Computed values

- orthorhombic IrSe₂Br (Pnma): hybrid DFT (HSE06) calculated Eg^dir 0.72 eV
- tetragonal cesium lead aluminum oxide CsPbAlO₄ (I4̄): DFT-PBE calculated Eg^dir 1.68 eV
- cubic manganese zirconium nitride Mn₂ZrN₄ (Fd3̄m): DFT (r2SCAN) calculated Eg^dir 1.30 eV
- tetragonal strontium hydride bromide (P4/nmm): HSE06+D3 calculated Eg^dir 4.68 eV, crystallographic density Dx 4.53 g/cc, energy above the lowest-energy combination of other phases -54 meV/atom [experiment: density 4.24 g/cm³ (PbFCl type)]
- KSc2InSe4 (P-6m2): hybrid DFT (HSE06) calculated Eg^dir 2.32 eV
- monoclinic TlScP₂S₇ (C2): hybrid DFT (HSE06) calculated Eg^dir 3.02 eV
- ZnIn2S4 (P63mc): hybrid DFT (HSE06) calculated Eg^dir 1.08 eV [experiment: band gap 2.4 eV (hexagonal, powder, UV-vis diffuse reflectance)]
- orthorhombic sodium cadmium oxide Na₂CdO₂ (Iba2): hybrid DFT (HSE06) calculated Eg^dir 2.29 eV
- trigonal GaTeCl (P3m1): r2SCAN+D4 calculated Eg^dir 2.34 eV
- cubic strontium indium niobium oxide Sr₂InNbO₆ (Fm3̄m): r2SCANh calculated Eg^dir 5.09 eV, crystallographic density Dx 5.87 g/cc, energy above the lowest-energy combination of other phases 37 meV/atom
- AgCa2InSe4 (Cmmm): hybrid DFT (HSE06) calculated Eg^dir 0.88 eV
- trigonal strontium cadmium phosphide SrCd₂P₂ (P3̄m1): hybrid DFT (HSE06) calculated Eg^dir 1.49 eV [experiment: band gap 1.29 eV (a direct gap, at 298 K, by photoluminescence, on a powder)]
- rhombohedral strontium iron scandium oxide SrFeScO₄ (R3m): r2SCAN+U calculated Eg^dir 2.17 eV
- triclinic yttrium copper tungsten oxide YCuW₂O₈ (P1̄): hybrid DFT (HSE06) calculated Eg^dir 2.58 eV
- monoclinic lithium scandium titanium oxide LiScTiO₄ (Cm): r2SCANh calculated Eg^dir 4.51 eV, crystallographic density Dx 3.60 g/cc
- rhombohedral KCd(NO₂)₃ (R3): hybrid DFT (HSE06) calculated Eg^dir 4.14 eV